First-principles data

With MS2, we obtain for NaLiTaNbO6 [R3, no. 146] (superlattice, 1/1 stacking) an electron effective mass of 1.28 mₑ.

Calculations on Pb2Sn2S2TeSe [Pm, no. 6] (superlattice, 1/1 stacking) with optB88-vdW (remark: doubtful) yield an electron effective mass of 0.29 mₑ.

With GGA-PBEsol, we obtain for ordered Cd0.5Hg0.5S [Pmn21, no. 31] (remark: doubtful: the gap is so narrow that the bands may be inverted) an electron effective mass of 0.04 mₑ.

Calculations on H2Cd2O2BrCl [P3m1] (1 + 1 superlattice) with DFT-LDA yield an electron effective mass of 0.26 mₑ.

Calculations on wurtzite InP with GGA-PBEsol yield an electron effective mass of 0.03 mₑ. In the lab, InP (P63mc) shows an electron mass of 0.078 m_e (nanostructure, along c, magneto-photoluminescence up to 29 T).

With GGA-PBE, we obtain for Zr2SiGeO8 [I-4] (remark: doubtful) an electron effective mass of 1.56 mₑ.

Calculations on CdMg3Se2S2 [Cm, no. 8] (superlattice, 1/1 stacking) with GGA-PBEsol yield an electron effective mass of 0.20 mₑ.

With rSCAN, we obtain for BaSrO4 [Pmmn] (2 + 2 superlattice) an electron effective mass of 0.59 mₑ.

With GGA-PBEsol, we obtain for Sc2AlGaO6 [R3, no. 146] an electron effective mass of 0.58 mₑ.

Calculations on ordered Ta0.5Nb0.5N [Imm2, no. 44] (superlattice, 1/1 stacking) with GGA-PBEsol yield an electron effective mass of 0.45 mₑ.

With GLLB-SC, we obtain for Cd3SSe2 [Imm2, no. 44] an electron effective mass of 0.12 mₑ.

With AM05, we obtain for ScIn2GaN4 [R-3m] an electron effective mass of 0.29 mₑ.

Calculations on LaBiTe2F2 [P3m1, no. 156] (superlattice, 1/1 stacking) with rSCAN yield an electron effective mass of 0.28 mₑ.

Calculations on Mg3Zn3S4Se2 [R3] (1 + 1 superlattice) with GLLB-SC yield an electron effective mass of 0.20 mₑ.

With PBE+D3(BJ), we obtain for SbAsS2I2 [P21/m, no. 11] (superlattice, 2/2 stacking) an electron effective mass of 0.27 mₑ.

With GGA-PBEsol, we obtain for ZnHfO3 [R-3c] an electron effective mass of 0.38 mₑ.

Calculations on KTlTeCl6 [F-43m, no. 216] (superlattice, 1/1 stacking) with PW91 yield an electron effective mass of 0.45 mₑ.

Calculations on HCdOBr [P63mc, no. 186] with GGA-PBE yield an electron effective mass of 0.25 mₑ.

Calculations on ordered SrSe0.5S0.5 [P4/mmm, no. 123] (superlattice, 1/1 stacking) with DFT-LDA (remark: doubtful) yield an electron effective mass of 0.40 mₑ.

Calculations on Bi2ScFeO6 [R3, no. 146] (superlattice, 1/1 stacking) with r²SCAN (remark: doubtful) yield an electron effective mass of 4.00 mₑ.

With r²SCAN, we obtain for InBr [Cmcm, no. 63] an electron effective mass of 0.24 mₑ.

With r²SCAN, we obtain for ZrSnSe2S2 [P3m1, no. 156] (superlattice, 4/4 stacking) an electron effective mass of 0.50 mₑ.

Calculations on ordered Si0.5Ge0.5S2 [Pbcm, no. 57] (superlattice, 2/2 stacking) with r²SCAN+rVV10 yield an electron effective mass of 0.86 mₑ.

Calculations on ordered Sn0.5Si0.5O2 [F-43m, no. 216] with DFT-LDA yield an electron effective mass of 0.54 mₑ.